Pd2TeSeS2 [P1], P1 atomic arrangement with 56% mixed pairs / TM (remark: doubtful: it includes the strain energy of another functional's geometry) / energy relative to the P21 order: -1.007 meV/atom
Tl6WO12 [R-3], under +4.5% shear between [11-20] and [0001] / hybrid DFT (HSE06) / onset of strong absorption (10 per μm): 2.965 eV / reflectance at 589 nm: 21.60 % / refractive index at 589 nm: 2.730 / extinction coefficient at 589 nm: 0.127 / refractive index at 193 nm: 1.711 / extinction coefficient at 193 nm: 1.337
Ta2Ir2Zn [P4/mbm] / MACE-MPA-0 (machine-learned potential) / volume: 17.0 Å³/atom
C12H6N2O2S [P21/c], at a pressure of 2 GPa / PBE0 / theoretical smallest direct gap: 3.870 eV
Sc6ZnSe2 [P-62m] / OFR2 / density of states within about 0.2 eV of the Fermi level: 1.235 states/eV per atom
NbSn3S2Se6 [P2/m], -1.5% uniaxial strain along [001] / r2SCAN+rVV10 / longest distance from S to its first shell of neighbours: 2.598 Å / mean transverse strain: 0.461 %
Sc4CSeS2 [Imma], Imma atomic arrangement with 46% mixed pairs / BLYP / density of states within about 0.4 eV of the Fermi level: 0.355 states/eV per atom
Zr2Al3 [Fdd2], -3% biaxial strain in (001), no Poisson relaxation / DFT (r2SCAN) / mean distance to the nearest neighbour: 2.674 Å / shortest distance from Al to its first shell of neighbours: 2.585 Å / longest distance from Al to its first shell of neighbours: 3.333 Å
Ag2HfSSe2 [C2/m] / OFR2 / energy of formation: -0.77 eV/atom
Sb2SeO6 [Ccce] / DFT (PBEsol) / mean electron mass: 0.53 m_e
MnNi5 [P-62m] / MEAM (force field) / bulk modulus: 184 GPa
C16Co2F24Se8 [P-1] / r2SCAN0 / net moment: 0.04 μB/atom
CaK2Se2 [P-3m1], +1.6% (10-10) biaxial strain / DFT (LDA) / volume: 29.5 Å³/atom
L12 Ni3Al, ε_[111] = -1.6%, uniaxial / vdW-DF2 / volume: 12.0 Å³/atom
Pd4Ni4Si3Ge [I4mm] / PET-OMat-S (machine-learned potential) / shear modulus (Hill average): 58.45 GPa / Young's modulus (Hill average): 157.8 GPa / elastic constant C11: 280.7 GPa / elastic constant C12: 94.36 GPa / elastic constant C13: 133.6 GPa / elastic constant C33: 306.1 GPa
GeSnSTe [P4/mmm], at 4 GPa / DFT (LDA) / theoretical band gap: 0.00 eV
Ag2Sn3GeAs6 [P1] / MACE-MPA-0 (machine-learned potential) / energy of formation: -0.01 eV/atom
Zr10NbW [P-1] / OFR2 / density of states within about 0.4 eV of the Fermi level: 1.412 states/eV per atom
GdCu2 [Imma], -1.5% (001) biaxial strain / SevenNet-l3i5 (machine-learned potential) / volume: 18.1 Å³/atom
RuNi2Pt2Pd [P4/mmm], -1% (001) biaxial strain / DFT (PBEsol) / volume: 13.1 Å³/atom
CrW2CN2 [I4/mmm] / PET-OMat-S (machine-learned potential) / elastic constant C44: 89.64 GPa / Poisson's ratio (Hill average): 0.300 / longitudinal speed of sound in a polycrystal: 6.337 km/s / transverse speed of sound in a polycrystal: 3.386 km/s / elastic Debye temperature: 525.0 K
ZnHfO3 [I4/mcm] / r2SCANh / theoretical band gap: 1.97 eV
As2SSe2 [R-3m] / r2SCAN+D3(BJ) / volume: 22.0 Å³/atom
Ca5Au2 [C2/c] / DFT (r2SCAN) / lattice constant a: 16.84 Å / lattice constant b: 6.913 Å / lattice constant c: 7.721 Å / density: 4.431 g/cm³ / mean distance to the nearest neighbour: 3.011 Å / β of the conventional cell: 97.66 °; vs measured: a = 16.857, b = 6.809, c = 7.746 Å (diffraction, on the paper's own axes)